GGA-PBEsol gives barium lanthanum niobium oxide (Ba<sub>2</sub>LaNbO<sub>6</sub>) (space group C2/m, No. 12) (uniaxial [010] strain of +1%) a computed band gap of 3.1 eV. optB86b-vdW predicts that Nb2Ru (space group P4/mmm) has a formation energy from the elements of -0.2 eV/atom. PET-OMat-S (machine-learned potential) predicts that ScZnAlO4 (space group R3m) has a single-crystal elastic constant C44 of 60.51 GPa, a ν<sub>H</sub> of 0.323, a polycrystalline longitudinal sound velocity of 7.816 km/s, a shear sound speed (polycrystalline) of 3.995 km/s and a Debye temperature from elastic wave velocities of 596.7 K. r²SCAN predicts that MgHgZn<sub>3</sub>S<sub>3</sub>Te<sub>2</sub> (space group Cm, No. 8) has an orientationally averaged effective hole mass (harmonic average) of 0.419 m_0. PET-OMAD-S (machine-learned potential) gives TiNbTaN3 (space group Cm) a formation energy from the elements of -1.5 eV/atom. optB88-vdW gives half-Heusler TiCoSb (uniaxial [110] strain of -1%) a volume per atom of 17 Å³/atom. HSE06+BSE gives aluminum nitride (AlN) (space group P4<sub>2</sub>/mnm, No. 136) (at 3 gigapascals) a real part of the complex refractive index at 589 nm with excitonic effects of 2.137. Experimentally, AlN (wurtzite, P63mc) at ambient pressure has a refractive index of 2.2 (300 K). GGA-PBEsol gives La<sub>2</sub>SiO<sub>5</sub> (space group I4<sub>1</sub>/amd, No. 141) a Debye temperature from elastic wave velocities of 428.0 K. GGA-PBEsol predicts that In<sub>2</sub>SbTe (space group P4/mmm, No. 123) has a bulk modulus B<sub>0</sub> of 53 GPa. HSE06+D3 predicts that magnesium sulfide (MgS) (space group P4/nmm, No. 129) has a computed minimum direct band gap of 3.749 eV. HSE06+D3 gives Ga<sub>2</sub>Br<sub>4</sub>ICl (space group Cm, No. 8) a computed band gap of 3.2 eV. r²SCAN gives cadmium manganese zirconium oxide (CdMn<sub>2</sub>ZrO<sub>6</sub>) (space group R3, No. 146) a volume per atom of 11 Å³/atom. r²SCAN gives lanthanum iron zinc oxide (La<sub>2</sub>FeZnO<sub>6</sub>) (space group R-3, No. 148) (at 15 gigapascals) (remark: doubtful) a lowest zone-center optical phonon frequency (negative if imaginary) of 38.85 1/cm. GGA-PBEsol predicts that lutetium scandium boride (Lu<sub>3</sub>ScB<sub>8</sub>) (space group P6/mmm, No. 191) (+2% biaxial strain parallel to (11-20), zero out-of-plane strain) has an average DOS within approximately ±0.4 eV of the Fermi level of 0.297 states/eV per atom, an energy relative to the unstrained structure of 12.62 meV/atom and a half-trace of the in-plane stress tensor (compression negative) of 9.086 GPa. MS1 gives Ti3MoC2N2 (space group P4mm) an average DOS within approximately ±0.2 eV of the Fermi level of 0.413 states/eV per atom. GGA-PBEsol gives InAl<sub>2</sub>B<sub>2</sub>As<sub>5</sub> (space group R3m, No. 160) (applied [11-20]–[0001] shear of +2.25%) a lowest zone-center optical phonon frequency (negative if imaginary) of 33.73 1/cm. SevenNet-0 (machine-learned potential) gives Zr<sub>3</sub>Si<sub>4</sub>C<sub>7</sub> (space group R3m, No. 160) an arithmetic mean of the Voigt and Reuss shear moduli of 59.02 GPa, a VRH Young's modulus of 160.2 GPa, a single-crystal elastic constant C11 of 299.5 GPa, a single-crystal elastic constant C12 of 134.7 GPa, a single-crystal elastic constant C13 of 118.8 GPa and a single-crystal elastic constant C33 of 343.8 GPa. AM05 predicts that HfFeGa5 (space group P4/mmm) (-2.4% uniaxial strain along [100]) has an average DOS within approximately ±0.2 eV of the Fermi level of 0.355 states/eV per atom. PET-OMat-S (machine-learned potential) predicts that magnesium mercury selenide (MgHgSe<sub>2</sub>) (space group R3m, No. 160) has a directionally averaged lattice thermal conductivity κ<sub>L</sub> at 300 K of 2.444 W m-1 K-1, a κ<sub>L</sub> (⊥ c, 300 K) of 2.788 W m-1 K-1, a κ<sub>ph</sub> ∥ c at 300 K of 1.756 W m-1 K-1 and a directionally averaged lattice thermal conductivity at 300 K without isotope scattering of 2.482 W m-1 K-1. vdW-DF-cx predicts that iridium silver zinc silicide (IrAgZn<sub>4</sub>Si<sub>2</sub>) (space group P-6m2, No. 187) has a formation energy from the elements of 0.0 eV/atom. revPBE0 predicts that 15R-SiC (space group R3m, No. 160) has a volume per atom of 10 Å³/atom. As measured, SiC (P3m1) has a volume of 10.33 Å³/atom (diffraction). r²SCAN+D3(BJ)+SOC predicts that TiMo<sub>7</sub> intermetallic (space group P4/mmm, No. 123) has a volume per atom of 15 Å³/atom. r²SCAN+SOC predicts that Hf2InB2 (space group Cmmm) has a volume per atom of 15 Å³/atom. WC predicts that Li2O (space group Pnma) (remark: doubtful: it includes the strain energy of another functional's geometry) has a ΔE relative to Fm-3m of 78.48 meV/atom. Stillinger-Weber (force field) predicts that Hg<sub>2</sub>SeTe (space group P3m1, No. 156) (uniaxial [1-100] strain of +1.5%) has an energy relative to the unstrained structure of 0.973 meV/atom and a σ (uniaxial, tension positive) of 0.682 GPa. r²SCAN predicts that Ti<sub>2</sub>ZrNi intermetallic (space group P4/mmm, No. 123) has a volume per atom of 17 Å³/atom. r²SCAN gives LaPbO<sub>2</sub>Br (space group I4mm, No. 107) (+2% biaxial strain parallel to (001), zero out-of-plane strain) a lowest zone-center optical phonon frequency (negative if imaginary) of 53.30 1/cm, a mean electronic dielectric constant ε<sub>∞</sub> of 4.419, a long-wavelength refractive index n<sub>∞</sub> averaged over polarisation directions of 2.102 and a Δn (n<sub>e</sub> − n<sub>o</sub>) of -0.135. EAM (force field) gives Zr<sub>8</sub>FeNi<sub>3</sub> intermetallic (space group P422, No. 89) a Debye temperature from elastic wave velocities of 283.4 K. r²SCAN predicts that MgInZr<sub>8</sub>Au<sub>2</sub> intermetallic (space group I4/mmm, No. 139) has a volume per atom of 22 Å³/atom. PET-MAD-S 1.6 (machine-learned potential) predicts that molybdenum phosphide (MoP<sub>2</sub>) (space group Cmc2<sub>1</sub>, No. 36) (+2% biaxial strain parallel to (100), zero out-of-plane strain) has a lowest zone-center optical phonon frequency (negative if imaginary) of 188.5 1/cm. r²SCAN gives SrCr2C2 (space group I4/mmm) a computed band gap of 0.0 eV. PET-OMat-S (machine-learned potential) predicts that titanium niobium tungsten phosphide (TiNb<sub>2</sub>WP<sub>4</sub>) (space group Pmm2, No. 25) (remark: without LO-TO splitting) has a highest-frequency Γ mode without LO–TO splitting of 404 1/cm.